Computed values

formula; space group; system; observed; functional; remark; result
wurtzite GaP; P63mc; at 2 GPa; GaP (F-43m) at ambient pressure: volume 20.24 Å³/atom (diffraction); DFT (r2SCAN); -; average volume per atom 19.8 A^3/atom
ordered PtSb0.5As0.5; #187; -; -; DFT (r2SCAN); doubtful: it includes the strain energy of another functional's geometry; heat of formation -0.33 eV atom⁻¹
TiVSi2; #65; -; -; DFT-PBE; -; "Fermi-level density of states 0.662 states/eV per atom; average Fermi velocity 3.314 10⁵ m/s"
spinel CdCr2S4; #227; -; -; DFT-PBE; -; effective mass of electrons 0.24 m₀